Crystal & Space group & Method & V/N [Å^3/atom] & observed \\
\hline
Sr4OI6 & P63mc & r2SCAN+rVV10 & 34.8 & volume 35.77 Å³/atom (150 K, diffraction) \\
SrPd$_2$Tl$_2$ & I4/mmm & PBEsol & 24.6 & - \\
CaMg$_3$SiN$_4$ & I4$_1$/a & r2SCAN & 12.1 & volume 12.18 Å³/atom (293 K, diffraction) \\
LiLaSn$_2$ & Cmcm & r2SCAN & 25.3 & - \\
Ta3AsSe3 & P63/m & PBEsol & 20.9 & - \\
Cs$_2$Pb$_2$O$_3$ & I2$_1$3 & r2SCAN & 27.1 & - \\
ReAlSi & I4mm & r2SCAN+rVV10 & 13.4 & - \\
Ti2Au3Cd2 & I4/mmm & r2SCAN+rVV10 & 17.7 & - \\